Calculated properties

(001) tetragonal PaCl4 surface (I4_1/amd), 5.6 Å slab / hybrid DFT (HSE06) / magnetic moment per atom: 0.2 μB per atom
(11-20) rhombohedral MnHgTe2 surface (R-3m), 3.8 Å slab / HSEsol / magnetic moment per atom: 1.2 μB per atom
Fe4Al3 (I4/mmm) / rev-vdW-DF2 / magnetic moment per atom: 1.2 μB per atom
orthorhombic Mn2Co2SiGe (Pmn2_1) / DFT (PBEsol) / magnetic moment per atom: 1.1 μB per atom
(001) orthorhombic Fe3N2 surface (Pnma), 11.0 Å slab / hybrid DFT (HSE06) / magnetic moment per atom: 1.8 μB per atom
tetragonal SrCo2Sb2 (I4/mmm) / r2SCAN+rVV10 / magnetic moment per atom: 0.4 μB per atom
(100) tetragonal Sr2CoWO6 surface, 5.5 Å slab / DFT (PBEsol) (remark: not the ground state) / magnetic moment per atom: 0.3 μB per atom
(110) tetragonal TiMnRh2 surface (P4/mmm), 6.5 Å slab / DFT (r2SCAN) / magnetic moment per atom: 1.0 μB per atom
AcCuF6 (R-3m) / vdW-DF2 / magnetic moment per atom: 0.2 μB per atom
tetragonal UCu2Si2 (I4/mmm) / DFT (LDA) / magnetic moment per atom: 0.4 μB per atom [expt.: saturation moment per atom 0.35 μB (single crystal, 2 K, magnetisation)]
MgLa2RhO6 (P21/c), (010) surface, 8.4 Å film / DFT (PBEsol) / magnetic moment per atom: 0.1 μB per atom
tetragonal CaMnAsH (P4/nmm) / hybrid DFT (HSE06) / magnetic moment per atom: 1.0 μB per atom
BaCaSrFeO6 (I-4) / DFT (PBEsol) (remark: doubtful) / magnetic moment per atom: 0.4 μB per atom
Cr2AlC (R3m), (11-20) surface, 8.4 Å film / DFT (PBEsol) / magnetic moment per atom: 0.4 μB per atom
Ti2Cu3Si (P63/mmc) / DFT (LDA) / magnetic moment per atom: 0.0 μB per atom
tetragonal Ti3VRh4 (I4/mmm) / DFT (r2SCAN) / magnetic moment per atom: 0.3 μB per atom